DFT results

Experimentally, Ir3ErB2 (C2/m) has a volume of 13.11 Å³/atom (diffraction). Calculations on Ir₃ErB₂ in #191 with DFT-r2SCAN yield a volume of 13.2 Å³/atom.
Calculations on Y2CuZn3Ga4 in P-4m2 with DFT-r2SCAN yield an interband ε2 (3 eV) of 17 and an interband ε2 (5 eV) of 8.5.